Simulation summary

MgRh2PdB (space group P4/mmm) by DFT-PBEsol (remark: without LO-TO splitting) → highest Γ-point phonon frequency 564 1/cm
Li₃Sc₃Ag₃Al₂Ga (space group #44), -1% biaxial strain parallel to (001) by DFT-PBEsol (remark: without LO-TO splitting) → highest Γ-point phonon frequency 403 1/cm
Hf2SnSb3 (space group P-4m2), +1.5% biaxial strain in the (100) plane by PET-OMAD-S (machine-learned potential) (remark: without LO-TO splitting) → highest Γ-point phonon frequency 196 1/cm
CuF3 (space group P6322) by PBEsol+D3(BJ) (remark: without LO-TO splitting) → highest Γ-point phonon frequency 539 1/cm
monoclinic aluminium niobate by PET-OMAD-S (machine-learned potential) (remark: without LO-TO splitting) → highest Γ-point phonon frequency 913 1/cm
wurtz-kesterite Ag₂ZnSiS₄, +1.5% biaxial strain parallel to (010) by DFT (r2SCAN) (remark: without LO-TO splitting) → highest Γ-point phonon frequency 512 1/cm
Mn₂FePb (space group #216) by DFT-PBEsol (remark: not the ground state; without LO-TO splitting) → highest Γ-point phonon frequency 242 1/cm
ordered Cd₀.₅Mg₀.₅S (space group #31), uniaxial strain ∥ [001]: +1.2% by DFT (r2SCAN) (remark: without LO-TO splitting) → highest Γ-point phonon frequency 351 1/cm
cadmium(II) oxide (space group #225), -0.75% biaxial strain parallel to (110) by hybrid DFT (HSE06) (remark: without LO-TO splitting) → highest Γ-point phonon frequency 269 1/cm [expt.: unstrained CdO (rocksalt, Fm-3m): highest zone-centre phonon = 262 cm⁻¹ (infrared measurements)]
KNa4Cl5 (space group R-3m) by PET-MAD-S 1.6 (machine-learned potential) (remark: without LO-TO splitting) → highest Γ-point phonon frequency 248 1/cm
SnSb₂S₂Te₂ (space group #160), uniaxial strain ∥ [11̄00]: +0.8% by rVV10 (remark: without LO-TO splitting) → highest Γ-point phonon frequency 220 1/cm
GaAl₂As₂P (space group #119) by PET-MAD-S 1.6 (machine-learned potential) (remark: without LO-TO splitting) → highest Γ-point phonon frequency 412 1/cm
ordered Ir₃Si₀.₅Ge₀.₅ (space group #121), uniaxial strain ∥ [001]: +1.5% by DFT-PBEsol (remark: without LO-TO splitting) → highest Γ-point phonon frequency 398 1/cm
AgGa3As2Te2 (space group P-4m2) by PET-MAD-S 1.6 (machine-learned potential) (remark: without LO-TO splitting) → highest Γ-point phonon frequency 254 1/cm
C49 HfSi2 (space group Cmcm), +1% biaxial strain in the (010) plane by PET-OMat-S (machine-learned potential) (remark: without LO-TO splitting) → highest Γ-point phonon frequency 407 1/cm
wolframite-type scandium tantalate (space group #13), +1.5% biaxial strain parallel to (010) by HSE12s (remark: without LO-TO splitting) → highest Γ-point phonon frequency 843 1/cm